* Sr2Pd3SnAs4 in P-4m2, tetragonal: DFT (r2SCAN) cell volume per atom 21.5 Å³ per atom
* RbK4At5 in Immm, orthorhombic: r2SCAN+rVV10 cell volume per atom 47.5 Å³ per atom
* NaLiCO3 in P-6: DFT (r2SCAN) cell volume per atom 10.8 Å³ per atom; vs lab value: NaLiCO3 (P1): volume = 10.78 Å³/atom (295 K, diffraction)
* Ca2Pd4InAs3 in P-4m2, tetragonal: DFT (r2SCAN) cell volume per atom 19.6 Å³ per atom